formula  symmetry  case  measured  theory  remark  result
YbScAu2  Fm-3m  -  -  r²SCAN+rVV10  -  formation energy -0.84 eV atom⁻¹
RbBiF4  P4/mmm  -  -  PET-MAD, harmonic (on a structure that the potential relaxed and DFT didn't)  -  MLIP-predicted lowest ω_opt(Γ) (< 0 if imaginary) -15 cm⁻¹; highest Γ-point phonon frequency without LO-TO splitting (machine-learning potential) 369 cm⁻¹; MLIP-predicted frequency of the softest cell-doubling mode (negative for an unstable mode) -26 cm⁻¹; largest imaginary phonon frequency from a machine-learning potential (given as negative, 0 if none) -26 cm⁻¹; maximum phonon frequency (machine-learning potential) 416 cm⁻¹
K3WP3  P213  -  -  r²SCAN+rVV10  -  net spin moment 0.00 μB/atom
BaBe2Se3  Cmcm  -  -  r²SCAN+rVV10  -  net spin moment 0.00 μB/atom
NV⁻ center in 3C-SiC with Sn at a side site and Ge at a back site under (+2, +2, 0)% strain  -  -  -  PBE spin-spin tensor  -  axial zero-field splitting 1568 MHz; rhombic ZFS parameter 46.6 MHz
La2Cu2In  P4/mbm  -  -  r²SCAN  -  formation energy -0.37 eV atom⁻¹
TaBeB  P63/mmc  -  -  r²SCAN  -  volume 9.9 Å^3/atom
Hf3B6H  R3  no spin  -  r²SCAN  -  D_calc 10.92 g/cm3; DOS at the Fermi level 0.18 per eV per atom
Al2O3: α-Al2O3 with 1 N added and 3 O removed, in charge state +1, structure 62be73  -  -  -  Ours   (PBEsol)  -  energy relative to the starting structure -0.04 eV
Sn displaced from its lattice site in GaAs at +2% strain  -  -  -  VASP (LDA)  -  electron threshold energy for knock-on displacement 422 keV; Frenkel pair energy 5.31 eV; activation energy for return 0.415 eV; relaxation volume Ω_rel of the pair 2.53 Å3
CN|Ge2Si3|CH3 with 12×10¹² electrons per cm²  -  -  -  Ours   (LDA, rigid bands)  -  energy-gap Stark shift 147 meV; applied gate bias -3.15 V; capacitance-equivalent oxide thickness 1.88 nm
TlScF6  R-3  -  -  r²SCAN+rVV10  -  m_h* along the heaviest direction 12.69 mₑ; separation ΔE between the top valence band and the next lower band at the hole band edge 0.20 eV; minimum CB to CB+1 separation ΔE_min around the CBM 3.03 eV; smallest separation ΔE_min to the next band for near-edge hole states 0.00 eV
as-grown Si:Ga (Ga concentration 10^19.8 cm⁻³, growth at 1200 °C)  -  -  -  HSE (25% exact exchange in Si, 33% in Ge)  -  acceptor level measured from the valence-band edge 0.0513 eV
{Ca8Y4}[Hf8](Al12)O48:Ce phosphor  -  -  -  GGA-PBEsol  -  unit-cell parameter of the host 12.407 angstrom
Ca2Ni2O5  C2  -  -  r²SCAN+U  -  D_calc 3.68 g/cm3
InSI  P21/c  interstitial H  -  the study of a defect (r²SCAN+rVV10, against HSE06's band edges)  -  defect formation energy for a midgap Fermi level, minimized over the allowed atomic chemical potentials 0.98 eV
PbTi2SnO6  P-1  -  -  r²SCAN+rVV10  -  net spin moment 0.00 μB/atom
Cs3LuAs2  Pccm  -  -  r²SCAN+rVV10  -  calculated band gap 0.89 eV
AcPtSi  P4/nmm  -  -  r²SCAN+rVV10  -  formation energy -0.86 eV atom⁻¹
H|Si2Ge1|H at +2% strain with 12×10¹² holes per cm²  -  -  -  VASP (PBE, rigid bands)  -  energy-gap Stark shift -96 meV; capacitance-equivalent oxide thickness 1.78 nm
osmium (0001) surface capped with Ru3Os (1000 Pa, 50 °C)  -  -  -  VASP (RPBE)  -  minimum exchange energy with the second layer 0.21 eV; O + H activation energy E_a 1.51 eV; barrier for the reaction of OH with atomic hydrogen 1.11 eV; log10 t_clean (t_clean in seconds) 9.63
Na16W5Mo3O32  Cmm2  -  -  r²SCAN  -  volume 13.4 Å^3/atom
Tl8Si3Te3Se7  P1  -  -  r²SCAN+rVV10  -  net spin moment 0.00 μB/atom
(310) MoAl12 surface  Im-3  -  -  r²SCAN  -  vacuum work function 4.20 eV
ScRh3C  Pm-3m  -  -  r²SCAN  -  D_calc 9.01 g/cm3; energy above the lowest-energy combination of other phases 75 meV atom⁻¹; cohesive energy 6.14 eV atom⁻¹; DOS at the Fermi level 0.09 per eV per atom
Gd3Y2Pt2Sb  I-42m  -  -  r²SCAN  -  formation energy -1.06 eV atom⁻¹
CsNO2  Imm2  (211) surface  -  r²SCAN+rVV10  -  E_surf 0.18 J/m2
SmSF  Amm2  -  SmSF (P4/nmm): volume 17.29 Å³/atom (diffraction)  r²SCAN  -  volume 17.4 Å^3/atom
Gd2Ni  R-3m  -  -  r²SCAN  -  largest atomic magnetic moment 7.16 μB; saturation magnetization 0.00 T; abs(P(E_F)) 0.0 %; energy change from FM to the most stable non-FM ordering -9.8 meV per magnetic atom
GaAs:Zn ([Zn] = 10^17.9 cm⁻³, growth temperature 750 °C, anion share 1)  -  -  -  VASP (PBEsol with hybrid band edges)  in holes, at the solubility limit  log10 of the maximum achievable doping in cm⁻³ 19.73
H|Si5|Br at +0.5% strain with 20×10¹² holes per cm²  -  -  -  VASP (PBE, rigid bands)  -  energy-gap Stark shift -125 meV; capacitance-equivalent oxide thickness 1.82 nm
CsLa4Sb2  P4/mmm  -  -  GGA-PBE  -  volume 40.9 Å^3/atom